First-principles data

According to r2SCAN+rVV10, distrontium nitride (Sr2N) [#227] has a bulk modulus B0 of 35 GPa. Experiment gives Sr2N (R-3m) a bulk modulus of 33 GPa (synchrotron powder XRD in a diamond-anvil cell at room temperature).
According to r2SCAN+U+rVV10 shifted to the HSE06 gap, Na2HgMnI6 (sodium mercury manganese iodide) [#146] has a refractive index perpendicular to the c axis at 589 nm of 2.29 and a RI at 589 nm (along c) of 2.21.
At the r²SCAN level, Y3InN (yttrium indium nitride) [#221] shows an imaginary dielectric function ε2 (interband only) at 0.5 eV of 0.00, an imaginary dielectric function ε2 (interband only) at 0.75 eV of 0.00, an imaginary dielectric function ε2 (interband only) at 1 eV of 0.15, an imaginary dielectric function ε2 (interband only) at 1.25 eV of 8.2, an imaginary dielectric function ε2 (interband only) at 1.5 eV of 20 and an imaginary dielectric function ε2 (interband only) at 2 eV of 24.
According to r²SCAN, perovskite SrIrO3 [Pnma] has a Sr-site Vzz of -4.82 ×10²¹ V/m², an EFG asymmetry (Sr) of 0.96, a Sr quadrupolar coupling constant CQ (absolute value) of 35.6 MHz and a position of the highest-frequency peak in the strontium NQR spectrum of 5.46 MHz.
At the r²SCAN level, TiNbSbO6 [#2] shows an average volume per atom of 12.3 Å3/atom.
At the r²SCAN level, the Ba-Pd-In compound Ba2Pd2In3 [#12] shows a N_5d(EF) of Ba in states/(eV·Ba atom) of 0.52, a N_4d(EF) of Pd in states/(eV·Pd atom) of 0.22, a N_5s(EF) of In in states/(eV·In atom) of 0.048 and a N_5p(EF) of In in states/(eV·In atom) of 0.60.
According to r²SCAN, Y2CTe [#160] has an interband threshold energy Eib of 0.57 eV, a solar absorptance of an opaque sample of 65 %, a luminous transmittance T_lum for a 10 nm thin film of 48 %, a hyperbolic window width of 0.00 eV and a ⟨ε2^inter⟩ (800–2500 nm) of 5.5.
At the r2SCAN+rVV10 level, AgTiTe3 (silver titanium telluride) [#11] shows a free-carrier plasma frequency of 2.79 eV, a root-mean-square Fermi velocity of 4.92 ×10⁵ m/s, an electrical resistivity times electron MFP of 33.1 ×10⁻¹⁶ Ω m², a ħω_p,min of 2.04 eV, a highest plasma frequency ωp in any direction of 3.52 eV and a resistivity × MFP along the best axis of 21.7 ×10⁻¹⁶ Ω m².
At the r²SCAN level, Pt7InSi2 [I4/mmm] shows an imaginary dielectric function ε2 (interband only) at 0.5 eV of 65, an imaginary dielectric function ε2 (interband only) at 0.75 eV of 54, an imaginary dielectric function ε2 (interband only) at 1 eV of 30, an imaginary dielectric function ε2 (interband only) at 1.25 eV of 31, an imaginary dielectric function ε2 (interband only) at 1.5 eV of 34 and an imaginary dielectric function ε2 (interband only) at 2 eV of 24.
At the r²SCAN level, Na2Cr2SnS6 (sodium chromium tin sulfide) [#12] shows an occupation n_3d per Cr atom of 4.7, an occupied Cr 3d band center relative to the valence band maximum of -1.63 eV, an occupation n_5s per Sn atom of 1.2, an occupied Sn 5s band center relative to the valence band maximum of -7.70 eV, an occupation n_5p per Sn atom of 2.0 and an occupation n_3p per S atom of 4.8.
According to r²SCAN, In12GeBi3 [#123] has a reflectivity (450 nm) of 82 %, a reflectivity (550 nm) of 81 %, a reflectivity (633 nm) of 80 % and a reflectivity (650 nm) of 81 %.
According to HSE06, Ba2MgH6 (barium magnesium hydride) [#164] has a calculated band-gap energy of 3.88 eV.
At the r²SCAN level, Cu4Sb (copper antimonide) [#87] shows a worst-axis ρ0λ of 11.0 ×10⁻¹⁶ Ω m².
At the r²SCAN level, the Ba-Mg-Sn compound Ba3Mg7Sn4 [#12] shows a worst-axis ρ0λ of 75.4 ×10⁻¹⁶ Ω m².
At the r2SCAN+rVV10 level, BaGeS3 [P21/c] shows a ∂Eg/∂p of -52.6 meV/GPa, a calculated band-gap deformation potential dE_g/d ln V of 1.41 eV, a calculated V(∂Eg^dir/∂V) of 1.20 eV and a modulus of hydrostatic compression of 26.8 GPa.
At the r2SCAN+rVV10 level, PdSeIBr [P-1] shows a formation energy from the elements of -0.27 eV atom⁻¹.
At the r²SCAN level, the Ca-Au-Al compound CaAuAl3 [#107] shows a N_3d(EF) of Ca in states/(eV·Ca atom) of 0.29, a N_5d(EF) of Au in states/(eV·Au atom) of 0.075 and a N_3p(EF) of Al in states/(eV·Al atom) of 0.37.
At the r²SCAN level, EuCmV2O8 [#119] shows a calculated band-gap energy of 0.20 eV.
At the r2SCAN+rVV10 level, BaSrSb2 [Cm] shows a mean atoms-in-molecules (AIM) charge on Ba of 1.23 e, a mean atoms-in-molecules (AIM) charge on Sr of 1.40 e and a mean atoms-in-molecules (AIM) charge on Sb of -1.32 e.
At the r2SCAN+U level, CuFeAlO4 (copper iron aluminum oxide) [#91] shows an occupation n_3d per Cu atom of 9.2, an occupied Cu 3d band center relative to the valence band maximum of -3.77 eV, an occupation n_3d per Fe atom of 5.6, an occupied Fe 3d band center relative to the valence band maximum of -6.04 eV, an occupation n_3p per Al atom of 0.6 and an occupied Al 3p band center relative to the valence band maximum of -4.63 eV.
According to r²SCAN, CaSbO2I [#63] has a conduction-band effective mass along c of 0.59 m_0, a me* along b of 0.67 m_0 and an a-axis electron effective mass of 1.5 m_0.
According to r2SCAN shifted to the HSE06 gap with spin–orbit coupling, bismuth oxysulphide (Bi2O2S) [#58] has a calculated onset–gap separation (E_onset − E_gap) of 0.82 eV, a threshold energy for direct absorption of 10 per micrometer of 2.48 eV, a 589 nm absorption coefficient due to k-conserving transitions of 1.0 per μm and a η_max of an ideal 0.5 μm thick solar cell (direct transitions only) of 13.6 %.
According to HSE06, Li2AgOsCl8 (lithium silver osmium chloride) [#2] has a calculated direct band gap of 0.81 eV.
At the r2SCAN+rVV10 level, Ba2PtAuN [P4/mmm] shows a shear modulus μ of 31.0 GPa, a tensile modulus of 81.0 GPa, a Poisson's ratio σ of 0.31, a theoretical density of 9.07 g/cm^3, a modulus of hydrostatic compression of 63.6 GPa and a universal anisotropy index A^U of 1.8.